Simulation summary

h-BN [P63/mmc], at 4 GPa
functional: rev-vdW-DF2
volume: 8.2 Å³ per atom
measured: BN (P63/mmc) at ambient pressure: volume = 9.04 Å³/atom (diffraction)

cubic La3YSe4 (lanthanum yttrium selenide) [Pm-3m]
functional: PET-OMAD-S (machine-learned potential)
volume: 26.3 Å³ per atom

tetragonal TiRh2Ge2 (titanium rhodium germanide) [I4/mmm], ε_biax = +1% in the (001) plane
functional: PBEsol
volume: 15.8 Å³ per atom

Li3TaS4 [P-43m]
functional: PET-OMat-S (machine-learned potential)
volume: 28.3 Å³ per atom

Sr2Ni2In3Sn3 [C2]
functional: HSE06
volume: 24.4 Å³ per atom

tetragonal GeSiC2 [P-4m2], at 4 gigapascals
functional: WC
volume: 10.9 Å³ per atom

tetragonal W-Cr compound W4Cr [I4/m]
functional: r2SCAN
volume: 15.1 Å³ per atom

tetragonal ruthenium(VIII) oxide [I-42m], at 3 gigapascals
functional: vdW-DF-C09
volume: 13.0 Å³ per atom